First-principles data

r²SCAN run on monoclinic Ru2Ni6Si3Ge (space group Pm), +0.5% (100) biaxial strain finished: DOS within ~0.4 eV of E_F = 0.585 states/eV per atom, elastic strain energy = 0.540 meV per atom, average in-plane stress (tensile positive) = 1.448 GPa
r2SCAN-L run on InTe (space group Fm-3m) finished: DOS within ~0.2 eV of E_F = 0.527 states/eV per atom, average band velocity magnitude at E_F = 8.557 10⁵ m/s
HSE06+D3 run on triclinic C16H48Ge4Ga2P2 (space group P-1) finished: calculated lowest direct bandgap = 5.116 eV
r²SCAN run on Mg2NF (space group I41/amd) finished: unit-cell edge length a = 4.161 angstrom, unit-cell parameter c = 10.04 angstrom, volumetric mass density = 3.118 g/cm^3, nearest-neighbor distance averaged over all atoms = 2.114 angstrom [lab value: a = 4.186, c = 10.042 Å (diffraction), density = 3.07 g/cm³ (tetragonal, X-ray density, powder X-ray diffraction)]
PET-OMat-S (machine-learned potential) run on Ta3Cr3Ge2 (space group R32) finished: ΔE_f = -0.1 eV per atom
LAK run on tetragonal La2Ni4CuSi3 (space group P-4m2), -1.5% (110) biaxial strain finished: DOS within ~0.2 eV of E_F = 0.616 states/eV per atom
PET-MAD-S 1.6 (machine-learned potential) run on tetragonal Nb4O5 (space group P42/nmc), +2.4% (100) biaxial strain finished: elastic strain energy = 16.13 meV per atom, average in-plane stress (tensile positive) = 8.886 GPa
LDA run on C4H7BrINTe2 (space group Cc), +1% uniaxial strain along [001] finished: calculated band gap E_g = 1.7 eV
PET-OMAD-S (machine-learned potential) run on cubic Cs2LiInCl6 (space group Fm-3m) finished: atomic volume = 27 Å³ per atom [lab value: Cs2LiInCl6 (R-3m): volume = 28.02 Å³/atom (diffraction)]
r²SCAN run on cubic Lu6In2O (space group Fm-3m), +2% (001) biaxial strain, out-of-plane dimension fixed finished: nearest-neighbor distance averaged over all atoms = 2.592 angstrom, shortest In–X distance (X in the first shell) = 3.361 angstrom, d_max from In to its first coordination shell = 3.394 angstrom
HSE run on SnSi9C2 (space group P3m1) finished: calculated band gap E_g = 0.0 eV
GGA-PBEsol run on hexagonal La3CuTiS7 (space group P63) (remark: without LO-TO splitting) finished: top zone-centre optical mode = 452 cm⁻¹
optB88-vdW run on rhombohedral NaGaO2 (space group R-3m), keeping the AgGaO2 lattice (remark: doubtful) finished: hole effective mass m_h* harmonically averaged over directions = 1.298 m_0
SCAN run on WRu3 (space group Imm2), -4.5% uniaxial strain along [001] finished: calculated band gap E_g = 0.0 eV
PET-MAD-S 1.6 (machine-learned potential) run on tetragonal Ba6MgAu (space group I4/mmm) finished: atomic volume = 49 Å³ per atom
r²SCAN run on rhombohedral BaZrN2 (space group R-3m), -0.8% (10-10) biaxial strain finished: atomic volume = 16 Å³ per atom